Calculated properties

When aluminum antimonide [F-43m] (under biaxial strain of +2% in the (111) plane) is calculated with HSE06@PBE, the calculated lowest direct band-gap energy E_dir is 1.761 eV. Experiment gives unstrained AlSb (F-43m) a smallest direct gap of 2.22 eV (300 K, optical).
When ordered Ge0.2Si0.8C [I-4m2] is calculated with vdW-DF-C09, the calculated lowest direct band-gap energy E_dir is 1.516 eV.
When ordered CdSe0.5Te0.5 [P-4m2] is calculated with PBEsol, the calculated lowest direct band-gap energy E_dir is 0.402 eV.
When α-lead(II) oxide [P4/nmm] is calculated with GW (G₀W₀@PBE), the calculated lowest direct band-gap energy E_dir is 2.230 eV. As measured, it has a smallest direct gap of 2.84 eV (300 K, optical absorption).
When beta-GaAlO3 [C2/m] (+1.2% biaxial strain in the (010) plane) is calculated with RPBE, the calculated lowest direct band-gap energy E_dir is 2.958 eV. As measured, GaAlO3 (alloy, R-3c) has a band gap of 6.45 eV (film, XPS energy-loss onset).
We ran PBEsol+D3(BJ) on phosphorus pentafluoride [P63/mmc] (+4.5% [1-100]/[0001] shear strain) and found that its calculated lowest direct band-gap energy E_dir is 7.093 eV.
When rhodium(III) oxide [R-3c] is calculated with HSE06, the calculated lowest direct band-gap energy E_dir is 2.677 eV. When Rh2O3 (III, Pbca) is measured, the band gap is 1.2 eV.
When Ba2SrTi3O9 [P4/mmm] is calculated with PBEsol, the calculated lowest direct band-gap energy E_dir is 1.988 eV.